DFT results

[DFT-PBE] FeCoSi4 (R-3m): average volume per atom = 12.9 Å^3/atom
[DFT (LDA)] orthorhombic Ga₄PAs₃ (Amm2): average volume per atom = 21.6 Å^3/atom
[PET-MAD-S 1.6 (machine-learned potential)] delta-SnAu, ε_[11-20] = -2%, uniaxial: average volume per atom = 22.9 Å^3/atom [lab value: unstrained SnAu (P63/mmc): volume = 22.35 Å³/atom (diffraction)]
[PBE+D3(BJ)] orthorhombic WReSnNbS₈ (Pmm2): average volume per atom = 18.8 Å^3/atom
[DFT-PBE] cubic SnGe (F-43m), ε_[111] = -1%, uniaxial: average volume per atom = 29.8 Å^3/atom
[PET-OMat-S (machine-learned potential)] orthorhombic Mo₂WZrSi₄ (Pmm2): average volume per atom = 15.9 Å^3/atom
[DFT-PBEsol] orthorhombic PbTlI₂Br (Pmmm): average volume per atom = 40.9 Å^3/atom
[PBE+D3(BJ)] monoclinic NbAlAs₂Br₂ (P2/m): average volume per atom = 22.0 Å^3/atom